First-principles data

rhombohedral CoNiC2O6 in R-3 / vdW-DF-cx / largest spin moment on one atom 2.521 μB
RuCoSn2 in P21, +1% biaxial strain in the (010) plane, other dimensions held / PBE / largest spin moment on one atom 0.981 μB / energy relative to the unstrained cell 2.993 meV/atom / mean in-plane stress, positive in tension 2.876 GPa
CdNi2Cl6, two-dimensional structure / PBE / largest spin moment on one atom 1.473 μB
Cs2Mn6O13 in C2/m / r2SCAN / largest spin moment on one atom 3.120 μB
tetragonal Cs3CoBr5 in I4/mcm, +2% biaxial strain in the (001) plane, other dimensions held / PBE / largest spin moment on one atom 2.378 μB / energy relative to the unstrained cell 1.968 meV/atom / mean in-plane stress, positive in tension 0.355 GPa
rhombohedral bismuth iron oxide / PBE / largest spin moment on one atom 3.522 μB [lab value: ordered moment 3.9 μB (for Fe, give or take 0.2, including the spin that spreads onto neighbouring oxygen, at 5 K, by inelastic neutron scattering, on a single crystal)]
BiVTe3, sheet / HSE03 / largest spin moment on one atom 2.076 μB
orthorhombic Na4PdCrO5 in Cmcm / r2SCAN / largest spin moment on one atom 2.010 μB
tetragonal CoF2 (cobaltous fluoride) in P4_2/mnm / WC / largest spin moment on one atom 2.683 μB [lab value: ordered moment 2.57 μB (for Co, at a low temperature)]
hexagonal MnS (manganous sulfide) in P6_3/mmc / r2SCAN / largest spin moment on one atom 4.153 μB [lab value: MnS (α, Fm-3m): ordered moment 5 μB (for Mn, 4.2 K)]
NiP2O6 in P-1 / HSE06 / largest spin moment on one atom 1.726 μB
monoclinic Li2MnO3 / LDA+U / largest spin moment on one atom 2.888 μB [lab value: ordered moment 2.345 μB (for Mn, 6 K, neutron powder diffraction)]